Calculated properties

r2SCAN+rVV10 predicts that hexagonal barium chloride has a volume per atom of 28.8 Å^3/atom. Measurements on BaCl2 (Fm-3m) find a volume of 32.95 Å³/atom (diffraction). r²SCAN predicts that α-Ga2O3 (space group R-3c) (no spin) has a volume per atom of 9.6 Å^3/atom. In the lab, Ga2O3 (C2/m) shows a volume of 10.44 Å³/atom (273 K, diffraction). r²SCAN gives Ba3ScRhBi4 (space group Cm) a volume per atom of 35.2 Å^3/atom. r2SCAN+rVV10 predicts that BaMgSn2Se6 (space group P212121) has a volume per atom of 28.0 Å^3/atom.